Calculations on orthorhombic CuNiSc in Cmcm, No. 63 with N12 yield a calculated band gap of 0.0 eV.
Calculations on zinc-blende MgSe in F$\bar{4}$3m, No. 216 (biaxial ε$_{∥}$ = +1%, (110) plane) with hybrid DFT (HSE06) yield a calculated band gap of 3.5 eV. When unstrained MgSe (zinc blende, F-43m) is measured, the band gap is 4.05 eV (300 K).
With r2SCAN0, we obtain for Rb2SrPb2Se4 in C2/m a calculated band gap of 2.5 eV.
Calculations on rhombohedral SnSc$_{2}$Se in R$\bar{3}$m, No. 166 (fixed Sc$_{2}$GeSe cell) with DFT (PBEsol) yield a calculated band gap of 0.0 eV.
With rVV10, we obtain for cinnabar (HgS) in P3221 (+0.75% shear strain between [0001] and [1-100]) a calculated band gap of 1.1 eV. When unstrained HgS (P3221) is measured, the band gap is 2.0 eV.
Calculations on trigonal Bi$_{2}$BaO$_{6}$ in P$\bar{3}$1m, No. 162 with DFT (r2SCAN) yield a calculated band gap of 1.9 eV. Measurements on it find an optical gap of 1.93 eV (diffuse reflectance).
With DD-RSH-CAM, we obtain for rhombohedral ScLuB$_{2}$O$_{6}$ in R$\bar{3}$, No. 148 a calculated band gap of 9.1 eV.
With hybrid DFT (HSE06), we obtain for Nb3Se2 in R-3m a calculated band gap of 0.0 eV.
With hybrid DFT (HSE06), we obtain for orthorhombic ZrMoHfCN$_{2}$ in Cmcm, No. 63 (P = 16 GPa) a calculated band gap of 0.0 eV.
Calculations on tetragonal GaAgSiSe$_{4}$ in I$\bar{4}$, No. 82 with r2SCAN+D3(BJ) yield a calculated band gap of 2.1 eV. Measurements on GaAgSiSe4 (orthorhombic) find a band gap of 2.63 eV.
With rVV10, we obtain for trigonal Sc$_{2}$Sn$_{2}$S$_{5}$ in P$\bar{3}$m1, No. 164 a calculated band gap of 0.2 eV.
With DFT-LDA, we obtain for tetragonal VZrTi$_{2}$Ge$_{2}$ in P$\bar{4}$m2, No. 115 (biaxial ε$_{∥}$ = -1%, (001) plane) a calculated band gap of 0.0 eV.
Calculations on tetragonal Mo$_{2}$Si in I4/mcm, No. 140 ([100]–[001] shear strain: +1.8%) with DFT (r2SCAN) yield a calculated band gap of 0.0 eV.
Calculations on hexagonal RhTi$_{2}$C in P6$_{3}$/mmc, No. 194 with AM05 yield a calculated band gap of 0.0 eV.
With evGW0@r2SCAN, we obtain for monoclinic Sc$_{2}$Te$_{2}$Se in Cc, No. 9 a calculated band gap of 1.7 eV.
With hybrid DFT (HSE06), we obtain for tetragonal In$_{2}$LiSbTe$_{2}$ in I$\bar{4}$m2, No. 119 a calculated band gap of 1.1 eV.
With HSE12+SOC, we obtain for tetragonal Rh$_{2}$NbMo$_{5}$ in P$\bar{4}$m2, No. 115 (fixed Ta$_{5}$NbRh$_{2}$ cell) a calculated band gap of 0.0 eV.
With optB86b-vdW, we obtain for SnGeSTe in Pm (-1% biaxial strain in the (100) plane) a calculated band gap of 0.0 eV.
Calculations on monoclinic Zn$_{2}$Mg$_{2}$STe$_{3}$ in Pm, No. 6 with M06-SX yield a calculated band gap of 1.6 eV.
With HSE12s+SOC, we obtain for YNi3Cu2 in P6/mmm (+1.5% biaxial strain in the (0001) plane, other dimensions held) a calculated band gap of 0.0 eV.
Calculations on triclinic AuSH in P$\bar{1}$, No. 2 with rVV10 (remark: doubtful: it relaxed to a cell whose proportions differ from the given one's by over 8%) yield a calculated band gap of 0.3 eV.
With hybrid DFT (HSE06), we obtain for tetragonal SnZnTi$_{2}$ in I$\bar{4}$m2, No. 119 a calculated band gap of 0.0 eV.
Calculations on monoclinic Ni$_{6}$Ru$_{3}$WMo$_{2}$ in C2/m, No. 12 with HISS yield a calculated band gap of 0.0 eV.
With TASK, we obtain for Hf4Au4InGa3 in P-43m (at 3 GPa) a calculated band gap of 0.8 eV.
Calculations on rhombohedral SiSn in R$\bar{3}$m, No. 166 (uniaxial strain ε = +1% along [0001]) with hybrid DFT (HSE06) yield a calculated band gap of 0.0 eV.
Calculations on monoclinic Sb$_{2}$O$_{5}$ in C2/c, No. 15 with optB86b-vdW yield a calculated band gap of 0.8 eV. In the lab, Sb2O5 (phase not stated) shows a band gap of 3.0 eV (anodic passive film on the metal).
With DFT (r2SCAN), we obtain for orthorhombic CuIr$_{2}$La$_{2}$ in Immm, No. 71 a calculated band gap of 0.0 eV.
With BEEF-vdW, we obtain for trigonal Ga$_{2}$Au$_{2}$ScCa in P$\bar{3}$m1, No. 164 a calculated band gap of 0.0 eV.
Calculations on Pb3CdTe4 in Pmmm with HISS+SOC yield a calculated band gap of 0.0 eV.
Calculations on rhombohedral Sn$_{2}$Os$_{3}$Nb$_{2}$ in R3m, No. 160 with hybrid DFT (HSE06) yield a calculated band gap of 0.7 eV.
With WC, we obtain for tetragonal LaTeCl in P4/nmm, No. 129 a calculated band gap of 0.4 eV.
With LMBJ, we obtain for monoclinic BAl$_{2}$N$_{3}$ in Cc, No. 9 a calculated band gap of 4.5 eV.